First-principles data

PBE gives a nanosheet of BP an energy of formation of 0.0 eV per atom.
PET-OMat-S (machine-learned potential) gives Cd$_{5}$S$_{4}$Te [I-4m2, no. 119] an energy of formation of -0.6 eV per atom.
PET-OMat-S (machine-learned potential) gives Co$_{4}$NbTa [P-6m2, no. 187] an energy of formation of -0.2 eV per atom.
PET-OMat-S (machine-learned potential) gives Hf$_{3}$MoN$_{2}$ [Cc, no. 9] an energy of formation of -1.1 eV per atom.
revPBE predicts that Y6AlC2Pb [P4/mmm] (remark: doubtful: it includes the strain energy of another functional's geometry) has an energy of formation of -0.5 eV per atom.
r2SCAN gives Ru3PtTiSi5 [P4mm] an energy of formation of -0.5 eV per atom.
PBEsol+D3(BJ) gives LiAg2Ga [Fm-3m] (remark: doubtful: it includes the strain energy of another functional's geometry) an energy of formation of -0.2 eV per atom.
LDA predicts that Ba2ZrSnO6 [Fm-3m] has an energy of formation of -3.2 eV per atom.
vdW-DF2 gives Al4Ge [R-3m] an energy of formation of 0.0 eV per atom.
SevenNet-0 (machine-learned potential) gives CuO$_{6}$Sn$_{2}$Zn [R3, no. 146] an energy of formation of -1.3 eV per atom.
PBE+D3(BJ) predicts that C$_{7}$Sn [P-43m, no. 215] has an energy of formation of 1.3 eV per atom.
PBE predicts that CrNZr$_{2}$ [P6$_{3}$/mmc, no. 194] (remark: doubtful: it includes the strain energy of another functional's geometry) has an energy of formation of -0.6 eV per atom.
LAK gives Ir4Ga3Si [Im-3m] an energy of formation of -0.4 eV per atom.
PET-OMat-S (machine-learned potential) predicts that Al3V3P8 [R3] has an energy of formation of -0.1 eV per atom.
PBE gives TaWN2 [P-6m2] an energy of formation of -0.8 eV per atom.
PBE+D4 predicts that HgMg$_{2}$Te$_{3}$ [P3m1, no. 156] (remark: doubtful: it includes the strain energy of another functional's geometry) has an energy of formation of -0.6 eV per atom.
PBEsol+D3(BJ) predicts that AlAs$_{5}$Ga$_{6}$P$_{2}$ [Cm, no. 8] has an energy of formation of -0.3 eV per atom.
PBE predicts that AsIn$_{3}$P$_{2}$ [P3m1, no. 156] (remark: doubtful: it includes the strain energy of another functional's geometry) has an energy of formation of -0.2 eV per atom.
MACE-MPA-0 (machine-learned potential) predicts that KNbO$_{3}$ [Pm-3m, no. 221] has an energy of formation of -2.6 eV per atom. Experimentally, KNbO3 (orthorhombic perovskite, Amm2) has a formation enthalpy of -1336 kJ/mol (powder, 298 K, oxide melt solution calorimetry with thermochemical cycle).
PET-OMat-S (machine-learned potential) gives AlGaInSb$_{3}$ [P3m1, no. 156] an energy of formation of -0.1 eV per atom.
optB88-vdW predicts that S$_{2}$Se$_{2}$SnZr [P3m1, no. 156] has an energy of formation of -0.8 eV per atom.
PET-OMat-S (machine-learned potential) gives BrCl$_{2}$CsSn perovskite [P4/mmm, no. 123] an energy of formation of -1.5 eV per atom.
SevenNet-l3i5 (machine-learned potential) predicts that CoSi [P6$_{3}$/mmc, no. 194] has an energy of formation of -0.3 eV per atom. Experimentally, CoSi (P213) has a formation enthalpy of -100 kJ/mol (298 K).
LAK gives Hf$_{2}$KO$_{6}$Sc [Pmm2, no. 25] an energy of formation of -3.5 eV per atom.